DFT results

CsKIn2I4 (space group P2/m), neutral In vacancy (site 2 of 2), 32-atom cell, from the pure elements by r²SCAN -> defect formation enthalpy ΔHf 1.10 eV
Au3SnBi3 (space group R-3), (0001)-oriented surface, 11.3 Å thick film by HSE (remark: doubtful) -> electronic DOS in a window of about ±0.2 eV centered on the Fermi energy 0.413 states/eV per atom
Co2NiCuAl4 (space group Amm2), neutral nitrogen interstitial defect, 32-atom host supercell by SG4 -> electronic DOS in a window of about ±0.4 eV centered on the Fermi energy 0.490 states/eV per atom
Tl4PbTe3 (space group I4/mcm) by r2SCANh -> calculated maximum bandgap in the neighbourhood of the Fermi energy 0.755 eV, calculated energy gap between occupied and unoccupied states 0.755 eV; vs experiment: band gap 0.19 eV (tetragonal, single crystal, ellipsometry / UV-vis diffuse reflectance)